DFT results

| compound | space group | functional | f-ion valence in the Hubbard-I approximation | Hubbard-I charge-transfer energy ΔCT (filled bands → f shell) [eV] |
|---|---|---|---|---|
| AlGd₃O₆ | Cmc2₁, orthorhombic | the Hubbard-I limit (on PBEsol, with multiplets scaled to measurement) | 3 | 8.2 |
| fergusonite neodymium niobate | - | the Hubbard-I limit (on PBEsol, with multiplets scaled to measurement) | 3 | 5.7 |